When ZnNpBr₆ (#162) is calculated with r2SCAN+rVV10 shifted to the HSE06 gap, the onset of direct absorption at 1 per μm is 3.15 eV, the computed onset above band gap is 0.34 eV, the onset of direct absorption at 10 per μm is 3.86 eV, the direct absorption at 589 nm is 0.00 per μm and the efficiency of an ideal solar cell 0.5 μm thick by direct absorption is 2.6 %. When BiGaO₃ (#99) is calculated with DFT-r2SCAN, the electron mass (in the ab plane) is 0.36 m_e and the electron mass (along c) is 0.42 m_e. We ran DFT-r2SCAN on La₃MnSi₂ (#62) and found that its states at the Fermi level is 0.49 per eV per atom. We ran r2SCAN+rVV10 on K2UAs2Se6 (P-1) and found that its mean Bader basin volume (K) is 22.2 Å³, its mean Bader basin volume (U) is 21.0 Å³, its mean Bader basin volume (As) is 20.1 Å³ and its mean Bader basin volume (Se) is 37.1 Å³. When In₂S₃ (#70) is calculated with DFT-HSE06, the computed least direct gap is 1.94 eV and the computed band gap with spin-orbit coupling is 1.85 eV. When In2S3 (beta, tetragonal, I41/amd) is measured, the band gap is 2.0 eV (single crystal, optical absorption). When In2S3 (β, I41/amd) is measured, the smallest direct gap is 2.03 eV (300 K, optical). When ScAg₂Ga (#216) is calculated with DFT-r2SCAN, the mean Bader basin volume (Sc) is 11.5 Å³, the mean Bader basin volume (Ag) is 19.9 Å³ and the mean Bader basin volume (Ga) is 19.6 Å³. We ran DFT-r2SCAN on Y₂Ru₂Al (#71) and found that its field gradient Vzz (Y) is -8.07 ×10²¹ V/m², its field gradient's asymmetry (Y) is 0.30, its field gradient Vzz (Ru) is -11.2 ×10²¹ V/m², its field gradient's asymmetry (Ru) is 0.35, its quadrupole coupling size (Ru) is 125 MHz and its highest NQR line (Ru) is 36.7 MHz. We ran DFT-r2SCAN on Mg₆Zn₅Al (#65) and found that its mean Bader charge (Mg) is 1.54 e, its mean Bader charge (Zn) is -1.55 e and its mean Bader charge (Al) is -1.48 e. We ran r2SCAN shifted to the HSE06 gap on LiYb2F7 (Cmm2) and found that its refractive index at long wavelengths is 1.36, its electronic permittivity is 1.85, its refractive index at 589 nm is 1.36, its birefringence at long wavelengths is 0.009, its birefringence at 589 nm is 0.009 and its Abbe number is 140. We ran DFT-r2SCAN on LaC2 (C2/c) and found that its electrons per atom (filled shells, La 5d) is 1.7, its band centre from the Fermi level (filled shells, La 5d) is -3.54 eV, its electrons per atom (filled shells, La 4f) is 0.2, its band centre from the Fermi level (filled shells, La 4f) is -2.66 eV, its electrons per atom (filled shells, C 2p) is 3.0 and its band centre from the Fermi level (filled shells, C 2p) is -4.38 eV. We ran r2SCAN+U+rVV10 on BaMnGe2Cl8 (P-1) and found that its electron effective mass is 0.86 electron masses. When Tl2Cr2TeSe6 (C2/m) is calculated with r2SCAN+rVV10, the magnetic moment is 0.55 μB per atom. We ran DFT-r2SCAN on PdPtAgZn (#99) and found that its mean Bader basin volume (Pd) is 16.4 Å³, its mean Bader basin volume (Pt) is 18.1 Å³, its mean Bader basin volume (Ag) is 15.5 Å³ and its mean Bader basin volume (Zn) is 10.2 Å³. When RbLiNd₂S₄ (#63) is calculated with r2SCAN+rVV10 shifted to the HSE06 gap, the refractive index at long wavelengths is 2.25, the electronic permittivity is 5.04, the refractive index at 589 nm is 2.37, the birefringence at long wavelengths is 0.052, the birefringence at 589 nm is 0.070 and the onset of direct absorption at 1 per μm is 3.06 eV. When Fe₂Pd₃Ag (#123) is calculated with DFT-r2SCAN, the site moments (Fe) is 3.32 μB. When Ca₂Pd₂Pt₂As₃ (#119) is calculated with DFT-r2SCAN, the states at Fermi level with spin-orbit coupling is 0.36 per eV per atom.